HfZrAu4Cu2Zn4 [C2/m, monoclinic] by MS1 => electronic DOS in a window of about ±0.4 eV centered on the Fermi energy 0.465 states/eV per atom
Rb2PdHg2Cl8 [C2/m, monoclinic] by r2SCAN+D3(BJ)-ATM => εs 8
LaPt4Zn [Cmmm, orthorhombic] by HSE06 hybrid DFT => formation energy per atom -1.0 eV atom⁻¹
fluorite-type PtGa2 [Fm-3m, cubic] by GGA-PBEsol => wavenumber of the lowest-lying optical phonon at the Brillouin zone centre (negative if imaginary) 166.4 cm^-1, EPC constant λ 0.673, mean free path of electrons at 300 K 7.654 nm
ZnTl2SnAs4 [I-42m, tetragonal], at the lattice parameters of ZnIn2SnAs4 by PET-OMat-S (machine-learned potential) (remark: without LO-TO splitting) => highest optical phonon frequency at Γ 217 cm^-1
InFeB2O6 [R-3, rhombohedral], under uniaxial strain of -1% in the [11-20] direction by GGA-PBEsol (remark: not the ground state) => wavenumber of the lowest-lying optical phonon at the Brillouin zone centre (negative if imaginary) 167.7 cm^-1
BeSe2 [Pa-3, cubic] by r2SCAN meta-GGA => wavenumber of the lowest-lying optical phonon at the Brillouin zone centre (negative if imaginary) 109.8 cm^-1, linear birefringence (e-ray index minus o-ray index) 0.000
CdIn2Se4 [I422] by r2SCAN meta-GGA => formation energy per atom -0.5 eV atom⁻¹
SiGe5N8 [Cc, monoclinic] by PET-MAD-S 1.6 (machine-learned potential) => V/N 12 Å³ per atom
YCu3P [P4mm, tetragonal] by HSE06 hybrid DFT (remark: doubtful: it includes the strain energy of another functional's geometry) => formation energy per atom -0.6 eV atom⁻¹
TiAl [Pmma, orthorhombic] by GGA-PBEsol => electronic DOS in a window of about ±0.4 eV centered on the Fermi energy 0.950 states/eV per atom, intraband plasma frequency ωp (isotropic average) 3.698 eV, (ρλ)_avg over directions 11.59 10⁻¹⁶ Ω m²
CaCd2ZnS4 [R3m, rhombohedral] by HISS => V/N 25 Å³ per atom
LuScTi4Co6 [I4/mmm, tetragonal], pressurized to 5 GPa by r2SCAN meta-GGA => net magnetization 0.4 μB/atom
CsNdO2 [R-3m, rhombohedral] by r2SCAN+SOC => net magnetization 0.7 μB/atom
MgZnO2 [C222] by GGA-PBEsol => calculated minimum vertical band gap 1.923 eV; vs experiment: MgZnO2 (alloy, P63mc): band gap 4.5 eV (film)
LuAl2Si2 [P-3m1, trigonal], (0001) plane strained biaxially by -0.8% by HSE06 hybrid DFT (remark: without LO-TO splitting) => highest optical phonon frequency at Γ 400 cm^-1